DFT results

Calculations on Ca2H5Ir (I4mm, #107) with PET-OMAD-S (machine-learned potential) yield an average volume per atom of 11 Å³/atom. Calculations on Ga3RhSi2Y3 (P-62m, #189) with SOGGA yield an average volume per atom of 18 Å³/atom. Calculations on CuMgPd2 (Fm-3m, #225) with WC yield a density of states within about 0.2 eV of the Fermi energy of 0.185 states/eV per atom and a Fermi velocity averaged over the Fermi surface of 9.367 10⁵ m/s. With mBEEF, we obtain for BaCaFeSe6Sr (F-43m, #216) an enthalpy of formation of -1.1 eV/atom. Calculations on Ba2O6PbZr (Fm-3m, #225) with GGA-PBEsol yield a lowest zone-centre optic mode frequency (negative when imaginary) of -104.0 cm⁻¹, an average high-frequency dielectric constant of 5.215, an orientationally averaged refractive index in the long-wavelength limit of 2.284 and an extraordinary minus ordinary refractive index of 0.000. Calculations on N2NbV (P-6, #174) with PET-MAD-S 1.6 (machine-learned potential) yield an enthalpy of formation of -1.3 eV/atom. Calculations on Mg2Pd2Sc (C2/m, #12) (-0.8% uniaxial strain along [001]) with HSE (remark: doubtful: the k-mesh, or the interpolation on it, may be too coarse) yield a density of states within about 0.2 eV of the Fermi energy of 0.334 states/eV per atom. With r²SCAN, we obtain for PSSe2Tl (Immm, #71) (on the lattice of CsPSSe2) (remark: without LO-TO splitting) a highest Γ-point phonon frequency of 506 cm⁻¹. With r²SCAN, we obtain for Fe7Mn (Fm-3m, #225) (on the lattice of MnNi7) an average nearest-neighbour interatomic distance of 2.484 Å and an average nearest-neighbor distance at the 12-coordinate Fe site of 2.484 Å. With r²SCAN, we obtain for ScSH (P-6m2) an average volume per atom of 12 Å³/atom. Calculations on In4Al2NSb2As3 (Pm) with r²SCAN yield a mean nearest-neighbour (NN) distance of antimony for a coordination number of 4 of 2.707 Å and a mean nearest-neighbour (NN) distance of arsenic for a coordination number of 4 of 2.597 Å. With r2SCAN+rVV10, we obtain for O2Ti (P21/c, #14) an average volume per atom of 24 Å³/atom. In experiments on O2Ti (P42/mnm), the volume is 10.40 Å³/atom (diffraction). With r²SCAN, we obtain for cubic NNb an average volume per atom of 11 Å³/atom. In experiments on it, the volume is 10.47 Å³/atom (diffraction). With HSE, we obtain for MgMoO4 (C2/c, #15) an average nearest-neighbor distance at the 2-coordinate Mg site of 1.988 Å. Calculations on RuSi2Ti2 (P4/mbm, #127) with PET-OMat-S (machine-learned potential) yield a lowest zone-centre optic mode frequency (negative when imaginary) of 88.44 cm⁻¹. Calculations on CCdN2 (R-3m, #166) (+3% shear strain between [0001] and [11-20]) with HSE (remark: without LO-TO splitting) yield a highest Γ-point phonon frequency of 2088 cm⁻¹.